Calculated properties

Calculations on the (11-20) surface of CoAuSn4 (R-3m) (13.4 Å film) with DFT (r2SCAN) yield a surface energy of 0.64 J/m². With r²SCAN+rVV10, we obtain for InSnZn (110) (F-43m, #216) (18.6-Å-thick slab) a surface energy of 0.62 J/m². Calculations on orthorhombic CaZrO3 (Pnma) with PET-MAD-S 1.6 (machine-learned potential) yield a volume of 12.9 Å³ per atom. Experiment gives it a volume of 12.87 Å³/atom (diffraction). Calculations on a Zr_Y center (next to 12 Si) in RhSi3Y2 (P6_3/mmc, #194) (on 1 of 8 sublattice sites) with vdW-DF3-opt2 yield a density of states within about 0.4 eV of the Fermi level of 0.316 states/eV per atom.